DFT results

At the SevenNet-0 (machine-learned potential) level, Pb2TiRuO6 (No. 25) shows an atomic volume of 12.8 Å³ per atom.

According to r2SCAN, Si3GeC2 (No. 9) (-2.4% biaxial strain in the (001) plane) has an atomic volume of 12.7 Å³ per atom.

At the PBEsol level, orthorhombic tridymite (silica) (No. 20) shows an atomic volume of 15.4 Å³ per atom. Measurements on it find a volume of 15.08 Å³/atom (diffraction).

At the PBE+U level, Sr4Fe9O17 (C2) shows an atomic volume of 13.0 Å³ per atom.

At the GFN1-xTB (tight binding) level, Ga4PAs3 (Pm) shows an atomic volume of 23.6 Å³ per atom.

At the PBE+D3(BJ) level, selenium (No. 221) shows an atomic volume of 21.7 Å³ per atom. Measurements on Se (P21/c) find a volume of 29.25 Å³/atom (150 K, diffraction).

At the PET-OMat-S (machine-learned potential) level, Au3Cu5Sn8 (No. 6) shows an atomic volume of 21.1 Å³ per atom.

According to PBEsol, LaBiFe2O6 (No. 155) (at 7.5 GPa) has an atomic volume of 10.7 Å³ per atom.

At the AM05 level, rock-salt silver bromide (No. 225) (+1% biaxial strain in the (111) plane) shows an atomic volume of 23.6 Å³ per atom. Measurements on unstrained AgBr (Fm-3m) find a volume of 24.04 Å³/atom (diffraction).

At the r²SCAN+rVV10 level, CdSn2ZnO4 (No. 44) (at 3 GPa) shows an atomic volume of 15.2 Å³ per atom.

According to Stillinger-Weber (force field), Zn4SSe2Te (No. 156) has an atomic volume of 23.7 Å³ per atom.

At the r2SCAN level, Ge3Sn (No. 160) shows an atomic volume of 25.9 Å³ per atom.

According to PBE, HfWO2 (No. 174) has an atomic volume of 12.0 Å³ per atom.

According to EAM (force field), NiAl2 (I4/mmm) has an atomic volume of 15.4 Å³ per atom.

At the PET-MAD-S 1.6 (machine-learned potential) level, InAl2PAs2 (No. 44) shows an atomic volume of 23.8 Å³ per atom.

At the MACE-MPA-0 (machine-learned potential) level, In3AlO6 (R3) shows an atomic volume of 11.9 Å³ per atom.

At the PBEsol level, ZrSi2N4 (Cc) shows an atomic volume of 10.7 Å³ per atom.

At the PET-OMat-S (machine-learned potential) level, ε-Fe2N-type ditungsten carbide (+1.2% biaxial strain in the (10-10) plane) shows an atomic volume of 12.8 Å³ per atom.

According to WC, Sn2Ge5Te7 (No. 12) has an atomic volume of 28.1 Å³ per atom.

According to PBE, scheelite-type hafnium germanate has an atomic volume of 10.5 Å³ per atom. In the lab, it shows a volume of 10.34 Å³/atom (diffraction).

At the LDA level, TiWAlC (No. 164) shows an atomic volume of 13.0 Å³ per atom.

At the CHGNet 0.3.0 (machine-learned potential) level, YScAl2O6 (No. 164) shows an atomic volume of 11.3 Å³ per atom.

According to PBE+D3(BJ), Tl4Ga4S3Se5 (P3m1) (+2% biaxial strain in the (0001) plane) has an atomic volume of 26.9 Å³ per atom.

According to PBEsol, YBaCuFeO5 (No. 99) has an atomic volume of 12.5 Å³ per atom.